Calculated properties

With PBE, we obtain for Co7Pd3 (P3m1) (uniaxially strained by -1% along [1-100]) an a-axis lattice constant of 2.606 Å, a unit-cell edge length c of 20.88 Å, a D_calc of 9.826 g/cm³, a mean nearest-neighbor separation of 2.502 Å, a minimum first-shell distance around Co of 2.422 Å and a distance from cobalt to the furthest atom in its first coordination sphere of 2.673 Å.

Calculations on HfSSe3Sn (P3m1) with PBE+D3(BJ) yield an a-axis lattice constant of 3.743 Å, a unit-cell edge length c of 12.06 Å, a D_calc of 6.426 g/cm³, a mean nearest-neighbor separation of 2.650 Å, a minimum first-shell distance around S of 2.553 Å and a distance from sulfur to the furthest atom in its first coordination sphere of 2.553 Å.

With rVV10, we obtain for Ge7SSe7Sn (Pm) an a-axis lattice constant of 4.515 Å, a b of 3.955 Å, a unit-cell edge length c of 22.58 Å, a D_calc of 4.992 g/cm³, a mean nearest-neighbor separation of 2.607 Å and a β (conventional cell) of 90.47 °.

Calculations on Co2Cu7Fe3 (P-4m2) (at a pressure of 16 GPa) with PBEsol yield an a-axis lattice constant of 3.507 Å, a unit-cell edge length c of 10.26 Å, a D_calc of 9.609 g/cm³, a mean nearest-neighbor separation of 2.425 Å, a minimum first-shell distance around Co of 2.401 Å and a distance from cobalt to the furthest atom in its first coordination sphere of 2.480 Å.

As measured, unstrained HORb (P21/m) has a density of 3.203 g/cm³ (284 K). Calculations on HORb (P21/m) (-0.75% equibiaxial strain in (010)) with PBEsol yield an a-axis lattice constant of 4.119 Å, a b of 4.141 Å, a unit-cell edge length c of 5.914 Å, a D_calc of 3.484 g/cm³ and a mean nearest-neighbor separation of 1.569 Å.

With PBE+D3(BJ), we obtain for AlAs3B2 (P-3m1) (at a pressure of 0.5 GPa) an a-axis lattice constant of 3.356 Å, a unit-cell edge length c of 19.69 Å, a D_calc of 4.726 g/cm³, a mean nearest-neighbor separation of 2.079 Å, a minimum first-shell distance around Al of 2.113 Å and a distance from aluminum to the furthest atom in its first coordination sphere of 2.113 Å.

With PBE, we obtain for Co2NiRu2Si10 (R3m) (uniaxially strained by -1.5% along [0001]) an a-axis lattice constant of 3.825 Å, a unit-cell edge length c of 48.80 Å, a D_calc of 5.314 g/cm³, a mean nearest-neighbor separation of 2.342 Å, a minimum first-shell distance around Ni of 2.338 Å and a distance from nickel to the furthest atom in its first coordination sphere of 2.362 Å.

Measurements on unstrained BW (tetragonal, I41/amd) find a = 3.11, c = 16.92 Å. Measurements on unstrained BW (δ, tetragonal, I41/amd) find a density of 16 g/cm³. With r2SCAN, we obtain for tetragonal BW (uniaxially strained by -3% along [001]) an a-axis lattice constant of 3.160 Å, a unit-cell edge length c of 16.40 Å, a D_calc of 15.79 g/cm³, a mean nearest-neighbor separation of 2.108 Å, a minimum first-shell distance around B of 1.893 Å and a distance from boron to the furthest atom in its first coordination sphere of 1.893 Å.

Calculations on HfNiSi2 (Pmn21) (+1% equibiaxial strain in (001)) with PBEsol yield an a-axis lattice constant of 3.869 Å, a b of 5.672 Å, a unit-cell edge length c of 5.088 Å, a D_calc of 8.726 g/cm³, a mean nearest-neighbor separation of 2.450 Å and a minimum first-shell distance around Ni of 2.371 Å.

With PBE, we obtain for AgF6GeRb (P3m1) (uniaxially strained by +0.8% along [0001]) an a-axis lattice constant of 5.763 Å, a unit-cell edge length c of 5.396 Å, a D_calc of 4.066 g/cm³, a mean nearest-neighbor separation of 2.031 Å, a minimum first-shell distance around Ge of 1.831 Å and a distance from germanium to the furthest atom in its first coordination sphere of 1.845 Å.

As measured, BrK (Fm-3m) has a = 6.59 Å (298 K) and a density of 2.75 g/cm³ (rocksalt). Calculations on NaCl-type BrK with r2SCAN yield an a-axis lattice constant of 6.609 Å, a D_calc of 2.739 g/cm³ and a mean nearest-neighbor separation of 3.304 Å.

With LDA, we obtain for BrI2PbRb (Pmmm) (at a pressure of 2 GPa) an a-axis lattice constant of 4.130 Å, a b of 5.556 Å, a unit-cell edge length c of 8.115 Å, a D_calc of 5.586 g/cm³, a mean nearest-neighbor separation of 3.131 Å and a minimum first-shell distance around Rb of 3.867 Å.

With PBEsol, we obtain for NbO4V (P-421m) (FM ordering) an a-axis lattice constant of 4.679 Å, a unit-cell edge length c of 5.895 Å, a D_calc of 5.349 g/cm³ and a mean nearest-neighbor separation of 1.964 Å.

As measured, Br6K2Sn (P21/c) has a = 7.435, b = 7.437 Å (single crystal, single-crystal X-ray diffraction, on the paper's own axes). As measured, unstrained Br6K2Sn (phase not stated) has a density of 3.783 g/cm³. Calculations on monoclinic Br6K2Sn (-0.5% equibiaxial strain in (001)) with r2SCAN yield an a-axis lattice constant of 7.420 Å, a b of 7.660 Å, a unit-cell edge length c of 12.88 Å, a D_calc of 3.727 g/cm³, a mean nearest-neighbor separation of 2.786 Å and a minimum first-shell distance around Sn of 2.622 Å.

Calculations on Co5FeMnPt (Pmmm) (uniaxially strained by +2% along [010]) with PBE yield an a-axis lattice constant of 3.565 Å, a b of 5.228 Å, a unit-cell edge length c of 5.162 Å, a D_calc of 10.37 g/cm³, a mean nearest-neighbor separation of 2.492 Å and a minimum first-shell distance around Pt of 2.581 Å.

Calculations on SSeV2 (C2/m) with PBEsol yield an a-axis lattice constant of 13.48 Å, a b of 3.211 Å, a unit-cell edge length c of 5.699 Å, a D_calc of 6.303 g/cm³, a mean nearest-neighbor separation of 2.357 Å and a β (conventional cell) of 114.5 °.